1. NaZnGe (P4/nmm): optB88-vdW formation energy -0.18 eV atom⁻¹
2. calcium molybdate (I41/a), keeping the SrMoO4 lattice: HSE06@PBE computed direct gap Eg,dir 5.305 eV [experimental value: unstrained CaMoO4 (tetragonal scheelite, I41/a): band gap = 3.79 eV (powder, UV-vis diffuse reflectance)]
3. Mo2CSi (P-6m2): r²SCAN DOS within ~0.2 eV of EF 0.351 states/eV per atom, mean magnitude of the group velocity on the Fermi surface 4.513 10⁵ m/s, shear modulus (VRH average) 154.5 GPa, E_Hill 389.0 GPa, C11 407.8 GPa, C12 174.4 GPa
4. Nb4Fe4Sb3As (P-43m): GGA-PBEsol directional harmonic mean hole mass ⟨1/mh*⟩⁻¹ 1.144 m₀, shear modulus (VRH average) 90.34 GPa, E_Hill 233.7 GPa, frequency of the highest optical mode at Γ in the computed cell 339.8 cm⁻¹, mixing energy relative to NbFeSb and NbFeAs in the F-43m structure 24.06 meV atom⁻¹, ν (Hill average) 0.293
5. B2 RuAl (Pm-3m), -1.5% biaxial strain in the (111) plane: GGA-PBEsol mean atomic volume 12.9 Å^3/atom [experimental value: unstrained RuAl (Pm-3m): volume = 13.39 Å³/atom (diffraction)]
6. half-Heusler titanium cobalt antimonide (F-43m), 4 GPa: r²SCAN mean atomic volume 16.3 Å^3/atom
7. Al3GaP4 (P-43m): HSE06+D3(BJ) computed energy gap 2.31 eV
8. K2Li2TeS (Imma): GGA-PBEsol formation energy -1.14 eV atom⁻¹
9. B1 zirconium monocarbide, strained +3.38% in shear between [110] and [001]: GGA-PBEsol electrical resistivity at 300 K 16.1 μΩ-cm [experimental value: unstrained ZrC (Fm-3m): resistivity = 70 μΩ cm (298 K)]
10. rock-salt NaCl (Fm-3m), +0.8% uniaxial strain along [110]: HSE06@PBE computed energy gap 6.45 eV [experimental value: unstrained NaCl (NaCl structure, Fm-3m): band gap = 8.5 eV (approximate value)]
11. zinc blende ZnSe: GGA-PBE mean atomic volume 23.8 Å^3/atom [experimental value: volume = 22.76 Å³/atom (diffraction)]
12. 2H-aluminum nitride, (0001) biaxial strain, ε∥ = +4.5%, ε⊥ = 0: GGA-PBE electron effective mass m* 0.26 m₀
13. WNbMo2 (Fm-3m): GGA-PBEsol (remark: doubtful) electrical resistivity at 300 K 4.8 μΩ-cm
14. marcasite iron disulphide (Pnnm), 15 GPa: DFT-LDA (remark: doubtful) electron effective mass m* 1.41 m₀
15. NaInS2 (R-3m): GGA-PBEsol computed direct gap Eg,dir 2.004 eV
16. GaAl3Sb4 (I-42m): PET-OMat-S (machine-learned potential) mean atomic volume 30.2 Å^3/atom
17. 3R-copper gallium oxide, 20 GPa: GGA-PBEsol (remark: without LO-TO splitting) highest-frequency Γ mode without LO–TO splitting 795 cm⁻¹ [experimental value: CuGaO2 (rhombohedral delafossite, R-3m) at ambient pressure: highest zone-centre phonon = 729 cm⁻¹ (Raman spectroscopy)]
18. zinc silicon nitride (R3m), (0001) biaxial strain, ε = -4.5%: GGA-PBEsol strain perpendicular to the (0001) plane 2.433 %
19. C15 HfW2 (Fd-3m), +0.5% axial strain in the [111] direction: GGA-PBEsol electrical resistivity at 300 K 11.1 μΩ-cm
20. Hf2TiC3 (P-3m1): GGA-PBE mean atomic volume 11.6 Å^3/atom
21. zinc-blende SiGe (F-43m), -0.8% biaxial strain in the (001) plane: GGA-PBEsol lowest Γ-point phonon frequency excluding acoustic modes (imaginary reported as negative) 413.2 cm⁻¹
22. face-centered cubic palladium, (001) biaxial strain, ε∥ = +2.25%, ε⊥ = 0: GGA-PBE DOS within ~0.2 eV of EF 2.224 states/eV per atom, mean magnitude of the group velocity on the Fermi surface 2.785 10⁵ m/s, directionally averaged bare plasma frequency 7.107 eV, ab-plane unscreened plasma frequency 7.104 eV, bare c-axis plasma frequency ωp,c 7.113 eV, ⟨ρλ⟩ (orientational average) 4.241 10⁻¹⁶ Ω m² [experimental value: unstrained Pd (Fm-3m): plasma energy = 6.5 eV (crystalline, Drude fit)]
23. GaBP2 (P-4m2): GGA-PBEsol lowest Γ-point phonon frequency excluding acoustic modes (imaginary reported as negative) 163.4 cm⁻¹
24. AlSb (F-43m), -1.5% biaxial strain in the (110) plane: GGA-PBE mean atomic volume 29.6 Å^3/atom [experimental value: unstrained AlSb (F-43m): volume = 28.86 Å³/atom (diffraction)]